Q: What does MACE-MPA-0 (machine-learned potential) give for layered LiNiO2?
A: The V/N is 8.7 A^3/atom.

Q: What does PET-OMAD-S (machine-learned potential) give for antiperovskite Cr3GaN (uniaxially strained by -1.5% along [111])?
A: The V/N is 10.7 A^3/atom.

Task: estimate the DFT-PBEsol result for hexagonal KAs4O6I (space group #191) (+1% equibiaxial strain in (0001)).
Answer: V/N 18.8 A^3/atom
In the lab, unstrained KAs4O6I (P6/mmm) shows a volume of 18.35 Å³/atom (diffraction).

Q: What does DFT-PBEsol give for rhombohedral ZnZrBr6 (space group #148)?
A: The V/N is 27.2 A^3/atom.

Q: What does DFT-PBE give for corderoite (Hg3S2Cl2) (space group #199) (P = 4 GPa)?
A: The V/N is 24.5 A^3/atom.
When Hg3S2Cl2 (I213) at ambient pressure is measured, the volume is 25.52 Å³/atom (diffraction).

Q: What does DFT-PBE give for SnBi2Te4 (space group I-4m2) (at 3 GPa)?
A: The V/N is 33.4 A^3/atom.

Q: What does PET-OMat-S (machine-learned potential) give for HgTe (space group I-4m2)?
A: The V/N is 28.7 A^3/atom.
Measurements on HgTe (F-43m) find a volume of 33.50 Å³/atom (diffraction).

Task: estimate the DFT-PBEsol result for In2Al5P7 (space group R3m).
Answer: V/N 21.8 A^3/atom